Calculated properties

Ag2ZnSiS4 (I-4)
functional: DFT-PBEsol
cell volume per atom: 20.2 A^3/atom

ordered ZnGe0.5Si0.5N2 (#82)
functional: PET-MAD-S 1.6 (machine-learned potential)
cell volume per atom: 10.8 A^3/atom

LaCo2B2 (#70)
functional: r²SCAN-L
N(E) within ~0.2 eV of E_F: 0.463 states/eV per atom

ZnCdTe2 (Pmc21)
functional: DFT (LDA)
ΔH_f: -0.26 eV per atom

W2MoSi (#40)
functional: r²SCAN+SOC
cell volume per atom: 14.7 A^3/atom

Ti4Mo (I4/m)
functional: EAM (force field)
lowest zone-center optical phonon frequency (negative if imaginary): 153.1 cm⁻¹

Al4N3Sb (#6)
functional: PET-OMat-S (machine-learned potential)
lowest zone-center optical phonon frequency (negative if imaginary): 86.39 cm⁻¹

ZnB2SiO6 (R-3)
functional: DD-PBE0
calculated E_g (direct): 8.680 eV

NiLi3 (#123)
functional: DFT-HSE06
remark: doubtful: it relaxed to a cell whose proportions differ from the given one's by over 8%
ΔH_f: 0.08 eV per atom

Zn2Sb2O7 (#15), on the lattice of Zn2V2O7
functional: DFT-r2SCAN
lowest zone-center optical phonon frequency (negative if imaginary): 47.36 cm⁻¹
direction-averaged optical dielectric constant: 4.008
n_∞ (orientational average): 2.002

hexagonal CaH2, started as Cmcm
functional: DFT-r2SCAN
ΔH_f: -0.61 eV per atom
expt.: CaH2 (Pnma): formation enthalpy = -181.5 kJ/mol (single crystal, 298 K)

ordered W0.5Mo0.5N (#156)
functional: MS-PBEl
cell volume per atom: 11.7 A^3/atom

Li2GaVO4 (#82)
functional: LDA+U
highest spin magnetic moment among all atomic sites: 1.853 μ_B

TaO (#166)
functional: HISS
calculated E_gap: 0.00 eV

Mg6La4CdAg (Fmm2)
functional: DFT-r2SCAN
ρ_calc: 4.641 g/cc
nearest-neighbor distance averaged over all atoms: 3.148 Å
unit cell dimension a: 6.869 Å
b-axis length: 10.53 Å
lattice parameter c: 18.24 Å
⟨d_NN⟩ (Cd site, 11-fold coordination): 3.335 Å

Mn3Co4Zn (#166)
functional: r²SCAN+rVV10
cell volume per atom: 11.5 A^3/atom

Sn3GeRuP4 (#1)
functional: DFT-HSE06
highest phonon frequency at q = 0 for the cell used in the calculation: 385.5 cm⁻¹
formation energy referenced to the P1 phases of Ge4RuP4 and Sn4RuP4: 26.70 meV per atom

ordered Mg0.5Cd0.5Se0.5S0.5 (#25), -2.25% biaxial strain in the (001) plane, other dimensions held
functional: HLE17
calculated E_gap: 1.55 eV

B1 RbCl
functional: PET-OMAD-S (machine-learned potential)
remark: without LO-TO splitting
ω_max(Γ): 111 cm⁻¹
expt.: RbCl (Fm-3m): highest zone-centre phonon = 118 cm⁻¹ (film, far-infrared transmission)

CaRhPtO6 (#149)
functional: DFT-r2SCAN
remark: without LO-TO splitting
ω_max(Γ): 650 cm⁻¹

Sc2Si (P4/nmm)
functional: DFT-PBEsol
cell volume per atom: 19.6 A^3/atom

YGa2 (#63), on the lattice of ScGa2
functional: DFT-r2SCAN
N(E) within ~0.2 eV of E_F: 0.467 states/eV per atom

CuAl (P6/mmm)
functional: DFT-r2SCAN
ρ_calc: 5.051 g/cc
nearest-neighbor distance averaged over all atoms: 2.502 Å
unit cell dimension a: 4.978 Å
lattice parameter c: 4.159 Å
average distance from the Al site to the atoms in its nearest-neighbour shell: 2.605 Å
expt.: CuAl (body-centered orthorhombic): density = 5.13 g/cm³

Ca2SnPb3Te6 (C2)
functional: DFT (LDA)
ΔH_f: -0.79 eV per atom